Simulation summary

Task: estimate the r2SCAN meta-GGA result for AuFSrTe [P4/nmm, #129].
Answer: calculated Eg 1.06 eV

Q: What does r2SCAN meta-GGA give for Ga5Rh4Ru [P4/m, #83]?
A: The net magnetization is 0.00 μB/atom.

Task: estimate the r²SCAN+rVV10 result for OsSiW [F-43m, #216].
Answer: net magnetization 0.00 μB/atom

Q: What does r2SCAN meta-GGA give for BaCoLa2O5 [I4/mcm, #140]?
A: The net magnetization is 0.00 μB/atom.

Task: estimate the r²SCAN linear response, Monte Carlo result for Cl4RbTi [Cmcm, #63].
Answer: T_N (linear response) 34 K

Q: What does HSE06 hybrid DFT give for Br6Cs2CuIr [Fm-3m, #225]?
A: The calculated Eg is 1.39 eV.

Task: estimate the r²SCAN+U result for LiFeO2 [P-6m2].
Answer: formation energy per atom -1.88 eV atom⁻¹
As measured, LiFeO2 (alloy, Fm-3m) has a formation enthalpy of -750.7 kJ/mol (solution calorimetry).

Q: What does r2SCAN meta-GGA give for LaAlSi [I-4m2]?
A: The net magnetization is 0.00 μB/atom.